Calculated properties

Zr3TiCo4Sb4 [P-43m] by PBEsol -> bulk modulus 151 GPa
Na4SiGeO6 [Cm] by MACE-MPA-0 (machine-learned potential) -> bulk modulus 58 GPa
BeZnGe2As2P2 [C2] by PET-MAD-S 1.6 (machine-learned potential) -> bulk modulus 74 GPa
TiCo [P4/mmm] by PET-OMat-S (machine-learned potential) -> bulk modulus 147 GPa [lab value: TiCo (Pm-3m): bulk modulus 154 GPa]
Ga4Al3InSb8 [R3m] by SevenNet-l3i5 (machine-learned potential) -> bulk modulus 34 GPa
Sn3SiGe4 [P-43m] by GFN1-xTB (tight binding) -> bulk modulus 69 GPa
Li2AgNbS4 [P-42m] by PBE -> bulk modulus 14 GPa
LiCaMg2 [P4/mmm] by PBEsol -> bulk modulus 27 GPa
HfWTe8 [P422] by PET-OMat-S (machine-learned potential) -> bulk modulus 27 GPa
dibismuth tritelluride [R-3m] by LDA -> bulk modulus 45 GPa [lab value: bulk modulus 37.4 GPa (at room temperature)]
Cd2HgZn2S5 [R3m] by Stillinger-Weber (force field) -> bulk modulus 78 GPa
Hf3ZrN4 [Pm-3m] by SevenNet-0 (machine-learned potential) -> bulk modulus 275 GPa